Computed values

PET-OMAD-S (machine-learned potential) predicts that LiCuIn$_2$Se$_4$ (space group I$\bar{4}$) (ε$_{biax}$ = -2.4% in the (001) plane) (remark: without LO-TO splitting) has an ω$_{max}$(Γ) of 385 cm⁻¹.

rigid-ion Morse (force field) predicts that TiSiO4 (space group P2) (+3.6% biaxial strain in the (001) plane) has an average volume per atom of 16.6 Å³/atom.

CHGNet 0.3.0 (machine-learned potential) gives epsilon-FeSi (space group P213) (+0.8% uniaxial strain along [001]) a min. optical phonon freq. at Γ (imag. as negative) of 45.32 cm⁻¹.

MS2 gives gray elemental selenium a modulus of rigidity (Hill average) of 6.56 GPa, a polycrystalline Young's modulus (Hill) of 16.39 GPa, a second-order elastic constant C$_{11}$ of 9.42 GPa, a second-order elastic constant C$_{12}$ of 3.20 GPa and a second-order elastic constant C$_{13}$ of 10.69 GPa. As measured, Se (P3121) has a shear modulus of 6.6 GPa (trigonal gray, polycrystal), a Young's modulus of 24 GPa, a C11 of 18.7 GPa (hexagonal, single crystal, 300 K), a C12 of 7.1 GPa (hexagonal, single crystal, 300 K) and a C13 of 20.2 GPa (single crystal).

PBE+U predicts that La2ZnVO6 (space group R-3) has an average volume per atom of 12.5 Å³/atom.

PBE gives Pb3HgSTe3 (space group P3m1) (remark: doubtful) a D(E) averaged from about 0.2 eV below to about 0.2 eV above E$_F$ of 0.206 states/eV per atom.

PBE+D3(BJ) predicts that silicon dioxide (space group I4$_1$/amd) has an average volume per atom of 8.7 Å³/atom. Experiment gives SiO2 (P3221) a volume of 12.55 Å³/atom (diffraction).

PBEsol gives Cd$_4$S$_3$Se (space group Pm) a direction-averaged hole mass m$_h$ (harmonic mean) of 0.266 m0.

GLLB-SC gives TaNbO5 (space group P2/m) (-2.4% biaxial strain in the (001) plane) (remark: doubtful) a m$_e$* of 2.47 m0.

PBE gives rubidium graphite (space group P6/mmm) (ε$_{biax}$ = +1% in the (0001) plane) (remark: doubtful) an E$_{strain}$ of 5.241 meV per atom.

GFN1-xTB (tight binding) predicts that rock salt titanium mononitride (space group Fm$\bar{3}$m) (+1.5% strain applied along the [110] axis) has an E$_{strain}$ of 1.782 meV per atom and an axial stress under uniaxial loading (tensile positive) of 3.821 GPa.

SevenNet-0 (machine-learned potential) gives In6Se7 (space group P21/m) (-1% uniaxial strain along [100]) an average volume per atom of 27.1 Å³/atom. Measurements on unstrained In6Se7 (P21) find a volume of 25.55 Å³/atom (diffraction).

PBEsol predicts that Mn$_5$Pt$_2$Pd$_3$ (space group P2/m) has a net spin moment of 2.21 Bohr magnetons per atom.

PBE+D3(BJ) predicts that fcc aluminium has a Debye temperature derived from elastic moduli of 469.9 K. In experiments on Al (Fm-3m), the Debye temperature is 385 K (calorimetric, fit at T near theta/2).

MACE-MPA-0 (machine-learned potential) gives cubic perovskite SnTiO$_3$ a longitudinal sound velocity v$_l$ (polycrystalline) of 7.082 km/s, a transverse wave speed c$_T$ in a polycrystalline solid of 3.680 km/s and a Debye temperature derived from elastic moduli of 531.6 K.

PBEsol gives MnFe$_2$ (space group C2/m) a minimum first-shell distance around Fe of 2.402 Å and a longest Fe bond length in the first coordination shell of 2.486 Å.